{"formula": "Zr6PtCu", "sg": "Pm-3", "xc": "HISS", "computed band gap [eV]": 0.00}
{"formula": "MoSnO4", "sg": "P213", "xc": "HSE06", "computed band gap [eV]": 4.30}
{"formula": "yttrium sesquioxide", "sg": "Pbcn", "case": "P = 20 GPa", "experiment": "Y2O3 (Ia-3) at ambient pressure: band gap 5.6 eV (approximate)", "xc": "LDA", "computed band gap [eV]": 4.30}
{"formula": "SiS2", "sg": "P3221", "case": "at 1.5 GPa", "xc": "HSE06", "computed band gap [eV]": 3.42}
{"formula": "Ti3Ir2Pd", "sg": "P4/mmm", "xc": "PBEsol", "computed band gap [eV]": 0.00}
{"formula": "HfMoS3Te", "sg": "P3m1", "xc": "rev-vdW-DF2", "computed band gap [eV]": 0.00}
{"formula": "Pb2Zn2S3Se", "sg": "P3m1", "xc": "TASK", "computed band gap [eV]": 1.89}
{"formula": "phase III nitrate of potash", "xc": "GW (G₀W₀@PBEsol)", "computed band gap [eV]": 7.05}
{"formula": "TiSe2", "sg": "Pbca", "experiment": "TiSe2 (1T, normal (undistorted) phase, P-3m1): band gap 0.08 eV (single crystal, ARPES)", "xc": "HSE06", "computed band gap [eV]": 0.66}
{"formula": "ZnGaSbTe", "sg": "R3m", "xc": "GW (G₀W₀@HSE06)", "computed band gap [eV]": 1.62}
{"formula": "2H-copper aluminum dioxide", "sg": "P6_3/mmc", "xc": "HSE06", "computed band gap [eV]": 3.53}
{"formula": "BaCuGa", "sg": "P4/nmm", "case": "at the lattice parameters of BaPdGa", "xc": "HISS", "computed band gap [eV]": 0.00}
{"formula": "MgCdS2", "sg": "I4_1/amd", "xc": "LDA", "computed band gap [eV]": 0.66}
{"formula": "Al6P2As3Sb", "sg": "Pmm2", "xc": "mTASK", "computed band gap [eV]": 1.67}
{"formula": "barium titanium trisulfide", "sg": "Cmmm", "case": "at the lattice parameters of BaHfS3", "experiment": "unstrained BaTiS3 (quasi-1D hexagonal, P63cm): band gap 0.28 eV (optical absorption)", "xc": "r2SCAN+SOC", "computed band gap [eV]": 0.21}
{"formula": "Zn2SeTe", "sg": "P-4m2", "case": "+1.5% uniaxial strain parallel to [001]", "experiment": "unstrained ZnSe0.5Te0.5 (alloy, F-43m): band gap 2.3 eV", "xc": "HSE06", "computed band gap [eV]": 1.92}